Calculated properties

Within SevenNet-0 (machine-learned potential), CsCl-type RbF is found to have a V/N of 20.7 A^3/atom. As measured, RbF (Fm-3m) has a volume of 22.43 Å³/atom (diffraction). zinc-blende GaN (biaxially strained by +1% in the (001) plane) was studied in DFT (PBEsol), where its strain energy Es equals 1.820 meV atom⁻¹ and its mean in-plane stress σ∥ (positive = tensile) equals 2.484 GPa. TiCo2Ni in P4/mmm was studied in EAM (force field), where its V/N equals 12.5 A^3/atom. Within DFT (PBE), In2GaAl2Sb5 in R3m (uniaxially strained by +1% along [1-100]) is found to have a strain energy Es of 0.566 meV atom⁻¹ and a uniaxial stress (tension positive) of 0.598 GPa. CsKSnCl6 in F-43m (uniaxially strained by -0.8% along [001]) was studied in rev-vdW-DF2 (remark: doubtful), where its hole effective mass (harmonic mean over directions) equals 1.486 m_0. CaPbTi2O6 in P4/mmm was studied in DFT (PBE), where its V/N equals 12.1 A^3/atom. Within r2SCAN0, YSc2GaN4 in P4/mmm (keeping the YSc2InN4 lattice) is found to have a calculated band-gap energy of 2.47 eV. Within r2SCAN+D3(BJ), beta-SiBr4 (uniaxially strained by -1.5% along [001]) is found to have a calculated band-gap energy of 4.66 eV. Within DFT-LDA, TiPtSe2Te2 in P-3m1 (at 3 GPa) is found to have a net spin moment of 0.00 μ_B/atom. InGa5Al2S8 in P3m1 was studied in PBE+D3(BJ) (remark: doubtful), where its average electron effective mass equals 0.78 m_0. Within DFT (PBE), Mg7V in I4/mmm (biaxially strained by +2.4% in the (110) plane) is found to have a density of states N(E) averaged over approximately EF ± 0.4 eV of 0.541 states/eV per atom, a maximum spin magnetic moment on a single atom of 2.531 Bohr magnetons, a strain energy Es of 3.130 meV atom⁻¹ and a mean in-plane stress σ∥ (positive = tensile) of 0.894 GPa. Within DFT (PBE), CaCeZr2O7 in Imma is found to have an E_f of -3.36 eV/atom. In2GaSb3 in Imm2 was studied in PET-OMAD-S (machine-learned potential), where its V/N equals 32.5 A^3/atom. A sheet of InGaTe2 was studied in HSEsol, where its IP equals 5.85 eV. Ni3Pd in P-6m2 was studied in EAM (force field) (remark: without LO-TO splitting), where its highest-frequency Γ mode without LO–TO splitting equals 287 cm-1. AsTaO4 in Cmmm (pressurized to 4.5 GPa) was studied in RPBE, where its hole effective mass (harmonic mean over directions) equals 1.636 m_0. Within r2SCAN+rVV10, Pt3AlPb2I2 in Imm2 is found to have a calculated band-gap energy of 0.00 eV. Within GLLB-SC, Li3Bi in P63/mmc (uniaxially strained by -0.8% along [0001]) is found to have a hole effective mass (harmonic mean over directions) of 0.301 m_0. Within DFT (PBE), Ca2AuN in Fm-3m is found to have a V/N of 19.7 A^3/atom. As measured, Ca2AuN (Cmcm) has a volume of 19.89 Å³/atom (diffraction). TiNb in Pm-3m was studied in DFT (PBE), where its V/N equals 17.4 A^3/atom. trigonal Se in P3221 (-1.5% uniaxial strain along [1-100]) was studied in r2SCAN meta-GGA, where its calculated band-gap energy equals 0.61 eV. Measurements on unstrained Se (P3121) find a band gap of 1.8 eV (298 K). Within DFT (PBEsol), Pt2Co2GeSi3 in Pm (biaxially strained by +2.4% in the (001) plane) is found to have a density of states N(E) averaged over approximately EF ± 0.2 eV of 0.255 states/eV per atom, a strain energy Es of 15.07 meV atom⁻¹ and a mean in-plane stress σ∥ (positive = tensile) of 7.163 GPa. Within MACE-MPA-0 (machine-learned potential), HgMg2SSe2 in Imm2 is found to have a minimum optical phonon frequency ω_min at the Γ point (imaginary modes negative) of 33.11 cm-1. ordered Sn0.5Ge0.1Si0.4 in Imm2 (under biaxial strain of -3% in the (001) plane, other dimensions fixed) was studied in DFT-LDA, where its mean in-plane stress σ∥ (positive = tensile) equals -5.011 GPa. ferroelectric LiNbO3 (biaxially strained by -2.4% in the (11-20) plane) was studied in r2SCAN meta-GGA, where its calculated band-gap energy equals 3.83 eV. Experimentally, unstrained LiNbO3 (R3c) has an optical gap of 3.78 eV. Hf2Ag in I4/mmm was studied in DFT (PBE) (remark: without LO-TO splitting), where its highest-frequency Γ mode without LO–TO splitting equals 156 cm-1. Within SevenNet-l3i5 (machine-learned potential), rock-salt BaS (biaxially strained by +1.5% in the (001) plane) is found to have a strain energy Es of 3.921 meV atom⁻¹ and a mean in-plane stress σ∥ (positive = tensile) of 1.190 GPa. PbGeP2 in P3m1 was studied in DFT-LDA, where its V/N equals 26.5 A^3/atom. Pb3Nb2SnO9 in Pm was studied in DFT (PBEsol), where its calculated band-gap energy equals 1.87 eV. Cs2MnS2 in Ibam was studied in DFT (PBE), where its V/N equals 34.0 A^3/atom. As measured, it has a volume of 33.54 Å³/atom (diffraction). Within revTPSS, Pd3Ni3GeSi2 in P-6 (biaxially strained by -3% in the (0001) plane) is found to have a V/N of 12.4 A^3/atom. rutile-type SiO2 (ε = -3.6% along [110], all other strain components zero) was studied in DFT (PBEsol), where its strain energy Es equals 22.80 meV atom⁻¹ and its uniaxial stress (tension positive) equals -26.49 GPa.